r2SCAN predicts that Mg2Cd4ZnS7 in R-3m has a calculated bandgap of 0.95 eV.
PBE predicts that magnesite (magnesium carbonate) (uniaxially strained by +2.4% along [11-20]) (remark: without LO-TO splitting) has a top zone-centre optical mode of 1412 cm^-1. In experiments on unstrained MgCO3 (R-3c), the highest zone-centre phonon is 1446 cm⁻¹ (single crystal, Raman).
PBE0 gives tetragonal PTO in P4mm (under biaxial strain of -1.6% in the (110) plane) a calculated direct band gap of 4.232 eV.
r2SCAN predicts that WZ gallium(III) arsenide (uniaxially strained by -0.75% along [0001]) (remark: without LO-TO splitting) has a top zone-centre optical mode of 273 cm^-1. In the lab, GaAs (P63mc) shows a highest zone-centre phonon of 267 cm⁻¹ (nanostructure, Raman scattering at room temperature).